CdHg2Se3 [Imm2] by RPBE → volume 31.0 Å3/atom
InGaAlAs3 [P3m1] by r2SCAN+D3(BJ) → volume 24.3 Å3/atom
ZrTiGe2 [Amm2], uniaxial strain ∥ [100]: +0.75% by PET-OMat-S (machine-learned potential) → volume 17.8 Å3/atom
Zn5HgSe2Te4 [P3m1] by DFT (PBE) → volume 28.7 Å3/atom
PbCdSe2 [R3m] by DFT-LDA → volume 31.7 Å3/atom
Ca3TaCAs2 [P-6m2] by MACE-MPA-0 (machine-learned potential) → volume 22.7 Å3/atom
SnGe5 [Imm2], +0.8% biaxial strain in the (100) plane by rev-vdW-DF2 → volume 26.4 Å3/atom
CdMgTe2 [P3m1] by DFT-LDA → volume 33.1 Å3/atom
Pb2SiN2Cl2 [C2/m], at 2 GPa by rVV10 → volume 21.0 Å3/atom
YLuSi2O7 [C2], P = 4.5 GPa by PET-OMat-S (machine-learned potential) → volume 12.6 Å3/atom
Li4AgInSn2 [R-3m], uniaxial strain ∥ [11-20]: +0.75% by DFT (PBE) → volume 18.7 Å3/atom
Zn3Sb2 [Pn-3m] by WC → volume 24.7 Å3/atom
TiZrC2 [R-3m] by MACE-MPA-0 (machine-learned potential) → volume 11.8 Å3/atom
Mg3CdO4 [Pm-3m], P = 6 GPa by DFT-LDA → volume 10.0 Å3/atom
Al5BN6 [P3m1], at 2.5 GPa by r2SCAN meta-GGA → volume 9.6 Å3/atom
BaSrHf2O6 [Pmm2], biaxially strained by +1% in the (100) plane by DFT (PBE) → volume 14.8 Å3/atom
InTe [C2/m] by PET-MAD-S 1.6+D3(BJ) (machine-learned potential) (remark: doubtful: it relaxed to a cell whose proportions differ from the given one's by over 8%) → volume 32.4 Å3/atom [experiment: InTe (Fm-3m): volume 29.22 Å³/atom (diffraction)]
CrHf4NbN6 [P-3m1], -1.2% uniaxial strain along [0001] by PET-OMat-S (machine-learned potential) → volume 11.0 Å3/atom
HfGe3O8 [Cmmm], biaxially strained by -1.2% in the (001) plane by DFT (PBEsol) → volume 10.1 Å3/atom
WSSe [P3m1] by rev-vdW-DF2 → volume 19.5 Å3/atom
YScSi2O7 [C2], biaxially strained by +0.75% in the (001) plane by DFT (PBE) → volume 12.6 Å3/atom
MnZnO3 [R32], biaxially strained by -1.5% in the (0001) plane by PET-OMat-S (machine-learned potential) → volume 10.0 Å3/atom
BaCr2As2 [I4/mmm] by DFT (PBE) → volume 21.6 Å3/atom
AlB5N5P [Cm] by PBE+D3(BJ) → volume 11.9 Å3/atom
NaCl-type HfC by r2SCAN meta-GGA → volume 12.4 Å3/atom
Pb6SSe5 [Cm] by PET-OMAD-S (machine-learned potential) → volume 34.3 Å3/atom
Sn2Ge2SeTe3 [Cm], uniaxial strain ∥ [001]: -3% by PET-MAD-S 1.6 (machine-learned potential) → volume 29.0 Å3/atom
MgZnO2 [R3m] by PBE+D3(BJ) → volume 12.1 Å3/atom
TiZr [Pmmn] by DFT (PBEsol) → volume 19.7 Å3/atom
CuBiOTe [P4/nmm] by DFT (PBE) → volume 20.1 Å3/atom
InAl2P3 [P3m1], at 2 GPa by GFN1-xTB (tight binding) → volume 22.5 Å3/atom
CuZnSn4O10 [Amm2] by r2SCAN meta-GGA → volume 13.1 Å3/atom